Computed values

| Formula | Space group | System | Theory | Remark | Result | observed |
|---|---|---|---|---|---|---|
| PbCd4S3Se2 | I4mm | - | DFT-HSE06 | doubtful: it includes the strain energy of another functional's geometry | formation energy from the elements -0.55 eV atom⁻¹ | - |
| RhNi2Cu5 | C2/m | - | DFT-r2SCAN | - | a-axis length 8.090 Å; lattice constant b 3.566 Å; lattice constant c 7.140 Å; density ρ 9.670 g/cm3; nearest-neighbor distance averaged over all atoms 2.500 Å; cell angle beta (conventional cell) 116.2 degrees | - |
| Sc3AuIn2 | P4/mmm | - | SOGGA | - | N(E) within ~0.2 eV of E_F 0.907 states/eV per atom | - |
| CaNi3Si2 | P6/mmm | - | BLYP | - | mean atomic volume 14.8 Å^3/atom | - |
| L12 AgCu3 | Pm-3m | - | WC | - | lowest ω_opt(Γ) (< 0 if imaginary) 141.1 cm⁻¹ | - |
| Ti2ZnN | R-3m | - | PBEsol+DMFT | - | maximum PM-phase persistent d-shell moment 0.134 μB; max. d-shell μ_inst 1.577 μB; m*/m_band 1.188 | - |
| Hf3TaBi2As2 | P3m1 | - | DFT-PBEsol | - | C33 179.2 GPa; C44 106.8 GPa; Voigt-Reuss-Hill Poisson ratio ν_VRH 0.296; longitudinal sound speed in the polycrystalline material 3.964 km/s; polycrystalline shear wave velocity 2.134 km/s; Θ_D (elastic) 255.5 K | - |
| Sn4CSi3 | Amm2 | +1% biaxial strain in the (001) plane | DFT-r2SCAN | - | distance from carbon to the furthest atom in its first coordination sphere 2.398 Å; out-of-plane strain ε_⊥ for the (001) orientation -0.901 % | - |
| La4Os4AlGa | C2 | - | DFT-HSE06 | - | mean atomic volume 22.5 Å^3/atom | - |
| CrB-type VB | - | -3% uniaxial strain along [010] | DFT-PBEsol | - | mean atomic volume 8.7 Å^3/atom | unstrained VB (Cmcm): volume = 9.16 Å³/atom (295 K, diffraction) |
| InMn2Rh3 | P4/mmm | -0.8% uniaxial strain along [001] | MACE-MPA-0 (machine-learned potential) | - | mean atomic volume 15.0 Å^3/atom | - |
| Fr4Mg2TeSe3 | Cm | - | PET-MAD-S 1.6 (machine-learned potential) | - | lowest ω_opt(Γ) (< 0 if imaginary) 30.44 cm⁻¹ | - |
| SrPtF6 | Fm-3m | - | DFT-PBEsol | - | mean atomic volume 20.0 Å^3/atom | - |
| Sr2AuP | R3m | - | DFT-HSE06 | - | mean atomic volume 32.5 Å^3/atom | - |
| AgSbSeS | R3m | - | PET-OMAD-S (machine-learned potential) | - | formation energy from the elements -0.18 eV atom⁻¹ | - |
| In2AsSb2P5 | I-4m2 | - | DFT (LDA) | doubtful: it includes the strain energy of another functional's geometry | formation energy from the elements 0.20 eV atom⁻¹ | - |
| Pu2Pt2In | P4/mbm | - | HISS | not the ground state | computed E_g 0.00 eV | - |
| Gd2Zr2O7 | C2/m | - | M08-SO | - | total magnetic moment per atom 1.27 μB per atom | - |
| MgBi2O6 | P-31m | - | DFT-PBEsol | - | C33 110.8 GPa; C44 46.92 GPa; Voigt-Reuss-Hill Poisson ratio ν_VRH 0.303; longitudinal sound speed in the polycrystalline material 4.656 km/s; polycrystalline shear wave velocity 2.475 km/s; Θ_D (elastic) 351.0 K | - |
| YCuS2 | C2/m | - | PET-OMAD-S (machine-learned potential) | - | Voigt–Reuss–Hill shear modulus 34.41 GPa; Young's modulus (Voigt–Reuss–Hill average) 88.89 GPa; Voigt-Reuss-Hill Poisson ratio ν_VRH 0.292; longitudinal sound speed in the polycrystalline material 5.072 km/s; polycrystalline shear wave velocity 2.750 km/s; Θ_D (elastic) 337.9 K | - |
| WPt5 | Amm2 | - | PET-OMat-S (machine-learned potential) | - | formation energy from the elements -0.16 eV atom⁻¹ | - |
| K5PdAgO2 | P4/mmm | -1% uniaxial strain along [001] | MACE-MPA-0 (machine-learned potential) | - | mean atomic volume 30.2 Å^3/atom | - |
| LaNiO3 | Imma | -4.5% biaxial strain in the (001) plane, other dimensions held | DFT-r2SCAN | - | N(E) within ~0.2 eV of E_F 0.241 states/eV per atom; strain energy E_s 73.46 meV atom⁻¹; half-trace of the in-plane stress tensor (compression negative) -25.97 GPa | - |
| Ba2Ga3Al4Ge | P-4m2 | +1.5% biaxial strain in the (001) plane | HSE03 | - | computed E_g 0.00 eV | - |
| C4H6Cl10Sn4 | P-1 | - | r2SCAN+D3(BJ) | doubtful | harmonic average of the effective mass of holes over crystal directions 4.205 mₑ | - |
| TiSn3S4Se4 | Pm | - | r2SCAN+rVV10 | - | mean atomic volume 24.1 Å^3/atom | - |
| MgHf2B6 | P6/mmm | - | DFT-HSE06 | doubtful: it includes the strain energy of another functional's geometry | formation energy from the elements -0.76 eV atom⁻¹ | - |
| Mg4PbP2As2 | P4/mmm | - | PET-OMat-S (machine-learned potential) | - | Voigt–Reuss–Hill shear modulus 14.90 GPa; Young's modulus (Voigt–Reuss–Hill average) 39.50 GPa; C11 84.00 GPa; C12 19.33 GPa; C13 16.55 GPa; C33 68.60 GPa | - |
| Nb7Ni | R-3m | -1% uniaxial strain along [11-20] | GFN1-xTB (tight binding) | - | mean atomic volume 18.6 Å^3/atom | - |
| Co2NiGe | P4/mmm | - | PBEsol+SOC | - | N(E) within ~0.2 eV of E_F 1.357 states/eV per atom; max. atomic spin moment m_s 1.030 μB; largest orbital moment magnitude on any atom 0.066 μB | - |
| Ti2Nb2CoAl7 | Imm2 | - | DFT-PBEsol | - | total magnetic moment per atom 0.05 μB per atom | - |
| Mg2Zn3S2Se3 | Imm2 | +1% biaxial strain in the (010) plane | DFT-HSE06 | - | distance from magnesium to the furthest atom in its first coordination sphere 2.567 Å; out-of-plane strain ε_⊥ for the (010) orientation -0.746 % | - |